Simulation summary

Q: What does mBJ give for olivine-type beryllium aluminum oxide (on the r2SCAN structure)?
A: The computed smallest direct gap is 8.38 eV.
Measurements on BeAl2O4 (Pnma) find a band gap of 9.0 eV (approximate value).

Q: What does r2SCANh give for cubic NiO (nickel monoxide) (Fm-3m)?
A: The lattice parameter a is 4.162 angstrom.
In experiments on NiO (Fm-3m), a = 4.18 Å (NaCl type, phase in directionally solidified NiO-Gd2O3 eutectic, X-ray diffraction).

Q: What does RPBE give for wurtzite cadmium(II) selenide (P6_3mc)?
A: The low-frequency dielectric constant is 11.9.
Experimentally, it has a static permittivity of 10.2 (300 K, for longitudinal acoustic mode).

Task: estimate the revPBE result for monoclinic InSb2Se4Br (C2/m) (remark: it relaxed far from the starting structure).
Answer: cell volume per atom 43.1 Å³ per atom
In experiments on it, the volume is 27.35 Å³/atom (293 K, diffraction).

Q: What does r2SCAN0 give for PtCu3 (Pm-3m)?
A: The lattice parameter a is 3.686 angstrom.
Measurements on it find a = 3.68 Å (cP4).

Q: What does vdW-DF3-opt2 give for β-Ga2Se3 (Cc)?
A: The computed electronic band gap is 0.92 eV.
As measured, it has a band gap of 2.04 eV (β, 77 K, indirect, electroabsorption).

Q: What does HSEsol give for epsilon-iron monosilicide?
A: The cell volume per atom is 11.0 Å³ per atom.

Q: What does r2SCAN give for monoclinic cupric fluoride (P2_1/c)?
A: The lattice parameter a is 3.326 angstrom, the lattice parameter b is 4.534 angstrom and the β angle is 120.56 degrees.
In experiments on CuF2 (P21/c), a = 3.302, b = 4.56, c = 5.352 Å (295 K, powder X-ray diffraction, on the paper's own axes).

Q: What does r2SCAN+D4 give for Na2W2O7 (Cmce)?
A: The cell volume per atom is 14.2 Å³ per atom.
Measurements on it find a volume of 14.36 Å³/atom (diffraction).

Task: estimate the rev-vdW-DF2 result for rutile MnF2 (P42/mnm).
Answer: heat of formation -2.42 eV atom⁻¹
In experiments on it, the formation enthalpy is -795.5 kJ/mol (298 K).

Task: estimate the PBE+D3 result for alpha-CdSO4 (Pmn21).
Answer: heat of formation -1.40 eV atom⁻¹
As measured, CdSO4 (Pmn21) has a formation enthalpy of -933.2 kJ/mol (powder, standard thermochemical table).

Task: estimate the PBEsol result for cadmium silicon diphosphide chalcopyrite.
Answer: maximum phonon frequency at Γ with the non-analytical term correction 496 cm⁻¹

Q: What does PBE+D3 give for cadmium germanium diphosphide chalcopyrite?
A: The low-frequency dielectric constant is 14.7.
As measured, it has a static permittivity of 12.02 (chalcopyrite).

Task: estimate the B3LYP result for cubic Ba2YTaO6 (barium yttrium tantalate) (Fm-3m).
Answer: heat of formation -3.47 eV atom⁻¹

Q: What does optB86b-vdW give for orthorhombic Bi6Cu3S10I (Pnma)?
A: The lattice parameter a is 17.450 angstrom, the lattice parameter b is 3.993 angstrom and the lattice parameter c is 27.296 angstrom.
Experiment gives it a = 17.476, b = 4.008, c = 27.391 Å (296 K, diffraction, on the paper's own axes).

Task: estimate the r2SCAN+D3 result for alpha-elemental iron.
Answer: m_spin(Fe) 2.79 Bohr magnetons
In the lab, Fe (Im-3m) shows an ordered moment of 2.18 μB (for Fe, net of 3d and 4s parts, neutron diffraction).